## kutnohorite CaMnC2O6, iron atom occupying a manganese lattice site (Fe(Mn)), 1 in 4
HSE06 results
remark: doubtful
computed maximum bandgap in the neighbourhood of the Fermi energy: 4.077 eV

## V3RuNi3Si5 in R3m, Cr substituting for V (site 2 of 3), 1 in 9
r²SCAN+rVV10 results
density of states N(E) averaged over approximately EF ± 0.4 eV: 0.475 states/eV per atom
spin polarization near EF: 16.55 %
net spin magnetic moment per cell: 8.107 μB
max. atomic spin moment ms: 2.996 μB

## beryllium cadmium telluride BeCd4Te5 in No. 44, (100) face, 8.9 Å film
HSE06 results
conduction band minimum below the vacuum level: 3.40 eV

## CaYSn2 in P4/mmm
PBEsol+D3(BJ) results
formation energy: -0.82 eV atom⁻¹

## CrRu3Pt2 intermetallic in No. 6
PET-OMat-S (machine-learned potential) results
polycrystalline shear modulus in the Voigt-Reuss-Hill approximation: 130.9 GPa
VRH-averaged elastic modulus E: 339.0 GPa
highest zone-center phonon frequency of the computed cell: 230.1 cm^-1
mixing enthalpy with respect to P-62m CrRu5 and P-62m CrPt5: -17.44 meV per atom
polycrystalline Poisson's ratio ν (Hill average): 0.295
longitudinal sound velocity vl (polycrystalline): 5.522 km/s

## B20 RuGe in No. 198
r²SCANh results
computed maximum bandgap in the neighbourhood of the Fermi energy: 0.608 eV
computed highest occupied to lowest unoccupied eigenvalue gap: 0.608 eV
experiment: band gap 0.15 eV (B20 cubic, ceramic, electrical resistivity)

## CuFeCoSnGe in No. 51
PBEsol results
average nearest-neighbor distance around Sn (CN = 6): 2.586 Å

## tungsten titanium carbide WTi3C4 in No. 139, (100) face, 4.3 Å film
HSE12s results
remark: doubtful: it includes the strain energy of another functional's geometry
surface energy γ: 1.94 J/m^2